First-principles data

formula  space group  case  theory  computed VBM–CBM gap [eV]  observed
CaBi2SnO6  R-3  +1.5% biaxial strain in the (0001) plane, other dimensions held  PBE+D3(BJ)  2.5  -
B2 NiMn  -  at 8 GPa  PBEsol  0.0  NiMn (L1_0, P4/mmm) at ambient pressure: band gap 0 eV (a metal, no gap)
Al6Se5S  -  2D form  PBE  2.1  -
Sn4S5Se3  R3m  +1.6% biaxial strain in the (0001) plane  PBE  0.7  unstrained SnS1.25Se0.75 (alloy, P-3m1): optical gap 1.71 eV (300 K, piezoreflectance)
TaWSe4  P-3m1  -0.5% biaxial strain in the (0001) plane  r2SCAN+D3(BJ)  0.0  -
La4HfTi3O14  R-3m  -  r2SCAN0  5.5  -
Ag3Pt  Pm-3m  +2.25% biaxial strain in the (001) plane, other dimensions held  r²SCAN  0.0  -
SiGe5N8  Pm  +0.75% uniaxial strain along [001]  HSE06@PBE  4.0  -